{"formula": "HfMn2Ni9", "sg": "P4/mmm", "xc": "hybrid DFT (HSE06)", "magnetic moment [μB per atom]": 1.04}
{"formula": "K₄Na₂PBi", "sg": "P6̄m2, hexagonal", "xc": "PET-MAD-S 1.6 (machine-learned potential)", "elastic constant C44 [GPa]": 9.34, "Poisson's ratio (Hill average)": 0.233, "longitudinal speed of sound in a polycrystal [km/s]": 3.260, "transverse speed of sound in a polycrystal [km/s]": 1.923, "elastic Debye temperature [K]": 194.1}
{"formula": "Na₂Ge₂Se₅", "sg": "P2₁/c, monoclinic", "xc": "DFT (r2SCAN)", "calculated smallest direct gap [eV]": 2.261}
{"formula": "K₂CdSnCl₆", "sg": "R3, rhombohedral", "xc": "GW (G0W0 from r2SCAN)", "calculated smallest direct gap [eV]": 4.698}
{"formula": "Se₂S", "sg": "P2₁, monoclinic", "case": "-3.6% biaxial strain in the (001) plane", "xc": "HSE06+D3", "remark": "doubtful", "electron effective mass [electron masses]": 0.52}
{"formula": "LiNbFeSn", "sg": "F4̄3m, cubic", "xc": "PET-OMat-S (machine-learned potential)", "formation energy [eV per atom]": -0.21}
{"formula": "W₃GaC₂", "sg": "P6₃/mmc, hexagonal", "xc": "revTPSS", "calculated band gap [eV]": 0.00}
{"formula": "Hf₂Zr₂RuRh₃", "sg": "P1, triclinic", "xc": "DFT (r2SCAN)", "density [g/cm³]": 11.12, "mean distance to the nearest neighbour [Å]": 2.687, "lattice constant a [Å]": 5.491, "lattice constant b [Å]": 5.492, "lattice constant c [Å]": 9.974}
{"formula": "Sr₂Sn₃O₈", "sg": "C2/m, monoclinic", "xc": "DFT (PBEsol)", "volume [Å³ per atom]": 14.9}
{"formula": "Ag₃In", "sg": "I4/mmm, tetragonal", "case": "-1.6% uniaxial strain along [001]", "xc": "BLYP", "volume [Å³ per atom]": 20.6, "experiment": "unstrained Ag3In (Pm-3m): volume = 17.79 Å³/atom (diffraction)"}
{"formula": "Ir2NiCuAl2", "sg": "P4mm", "case": "-1.2% uniaxial strain along [110]", "xc": "DFT (PBEsol)", "density of states within about 0.4 eV of the Fermi level [states/eV per atom]": 0.545, "energy relative to the unstrained cell [meV/atom]": 1.833, "uniaxial stress, positive in tension [GPa]": -3.574}
{"formula": "MnCoSi", "sg": "I4mm, tetragonal", "case": "on the lattice of MnCoGe", "xc": "AM05", "magnetic moment [μB per atom]": 0.93}
{"formula": "ordered Hf₀.₂Zr₀.₈N", "sg": "I4/mmm, tetragonal", "case": "-2.4% biaxial strain in the (001) plane", "xc": "DFT (LDA)", "volume [Å³ per atom]": 11.1}
{"formula": "Nb4Zn3", "sg": "P6/mmm", "xc": "hybrid DFT (HSE06)", "remark": "without LO-TO splitting", "highest zone-center phonon [cm⁻¹]": 309}
{"formula": "Gd2S3-type Sc₂O₃", "xc": "hybrid DFT (HSE06)", "volume [Å³ per atom]": 10.3, "experiment": "Sc2O3 (Ia-3): volume = 11.89 Å³/atom (296 K, diffraction)"}
{"formula": "Ta₃MoN₂", "sg": "P3m1, trigonal", "case": "+3% biaxial strain in the (0001) plane", "xc": "DFT (PBEsol)", "density of states within about 0.2 eV of the Fermi level [states/eV per atom]": 0.493, "energy relative to the unstrained cell [meV/atom]": 25.56, "mean in-plane stress, positive in tension [GPa]": 10.87}